Within RPBE, the (001) facet of monoclinic Li₂CO₃ (8.7 Å film) is found to have an electron affinity of 0.99 eV. The (110) facet of sphalerite ZnTe (4.3 Å film) was studied in PBEsol, where its electron affinity equals 3.04 eV. In experiments on ZnTe (cubic, F-43m), the electron affinity is 3.53 eV (298 K). The (110) surface of BN (F-43m) (10.2 Å film) was studied in WC, where its electron affinity equals 4.14 eV. Experimentally, BN (cubic, F-43m) has an electron affinity of -0.3 eV. Within HSE06, the (100) surface of ZrTiO4 (I-4m2) (7.8 Å film) is found to have an electron affinity of 3.17 eV. A (110) film of KCl (about 8 Å thick) was studied in PBE, where its electron affinity equals 1.40 eV. The (110) facet of zinc-blende SiGe (F-43m) (3.9 Å film, hydrogen-capped) was studied in PBEsol, where its electron affinity equals 2.89 eV. A two-dimensional structure of 3R-MoSe₂ (1 layer) was studied in PW91, where its electron affinity equals 3.79 eV. Within HSE06@PBE, a two-dimensional structure of t-BaSnF₄ (1 layer) is found to have an electron affinity of 1.21 eV. Within PBE+D3(BJ), the (010) facet of Al₂GeSiO₇ (Cm) (7.9 Å film) is found to have an electron affinity of 4.47 eV. Within r2SCAN+rVV10, a two-dimensional structure of Bi₂Sb₂SeTe₅ (C2/m) (1 layer) is found to have an electron affinity of 4.37 eV. Within PBEsol, the (10-10) facet of alpha-BeO (9.3 Å film) is found to have an electron affinity of 1.36 eV. Experiment gives BeO (P63mc) an electron affinity of 1.5 eV. Within PBEsol, the (0001) surface of GaAlO3 (R-3) (4.5 Å film) is found to have an electron affinity of 3.20 eV. Within PBEsol, the (110) facet of Rb₂KScH₆ (Fm-3m) (6.5 Å film) is found to have an electron affinity of 1.54 eV. Within PBEsol, the (0001) facet of β-Sn₃N₄ (8.6 Å film) is found to have an electron affinity of 5.73 eV. The (100) facet of CaZnBiF (P4/nmm) (4.2 Å film) was studied in r²SCAN, where its electron affinity equals 2.71 eV. Within HSE06, the (010) facet of Ga₃AlS₆ (Cm) (7.3 Å film) (remark: doubtful: the cells may differ in a second way, such as a distortion that only some of them made, so their differences needn't come from the stated change) is found to have an electron affinity of 3.64 eV. Within PBEsol, the (11-20) facet of MgZnO₂ (R-3m) (6.0 Å film) is found to have an electron affinity of 3.81 eV. The (110) facet of Ge₂N₂O (Imm2) (8.8 Å film) was studied in PBEsol+D3, where its electron affinity equals 5.01 eV. The (010) facet of Ge₂SSe (Cm) (9.6 Å film) was studied in RPBE, where its electron affinity equals 3.92 eV. The (11-20) surface of Hg5Se2Te3 (R3m) (4.6 Å film) was studied in PBE, where its electron affinity equals 4.01 eV. A two-dimensional structure of Bi₂Te₃ (R-3m) (3 layers) was studied in LDA, where its electron affinity equals 4.73 eV. When Bi2Te3 (R-3m) is measured, the electron affinity is 5.2 eV. Within HSE06@PBE, the (110) surface of zinc-blende GaP (F-43m) (7.7 Å film) is found to have an electron affinity of 3.93 eV. In experiments on it, the electron affinity is 3.74 eV ((110) face, photoemission ionisation energy less the band gap). Within rev-vdW-DF2, a two-dimensional structure of GaTe (R3m) (1 layer) is found to have an electron affinity of 4.04 eV. Within HSE06, the (110) facet of KRbAu₂ (Fm-3m) (11.6 Å film) is found to have an electron affinity of 2.57 eV. Within PBE, the (010) facet of AgBiS (Pnma) (4.4 Å film) is found to have an electron affinity of 4.56 eV. A two-dimensional structure of SnPbSSe was studied in PBEsol, where its electron affinity equals 3.19 eV. Within LDA, a sheet of NbMoReS6 (Cm) (3 layers) (remark: doubtful) is found to have an electron affinity of 4.78 eV. Within WC, the (001) facet of LiNbO₃ (C2/c) (19.6 Å film) is found to have an electron affinity of 3.12 eV. Experimentally, LiNbO3 (R3c) has an electron affinity of 1.5 eV. Within PBE, the (11-20) facet of Zn₂SSe (P3m1) (9.9 Å film) is found to have an electron affinity of 3.81 eV. Within PBE+D3, the (11-20) facet of HgZnO₂ (P3m1) (8.3 Å film) is found to have an electron affinity of 4.83 eV. A two-dimensional structure of In₈Se₅S₃ was studied in PBE, where its electron affinity equals 4.52 eV. Within LDA, a two-dimensional structure of Cr₂Cl₃Br₃ (R3) (2 layers) (remark: doubtful) is found to have an electron affinity of 4.88 eV.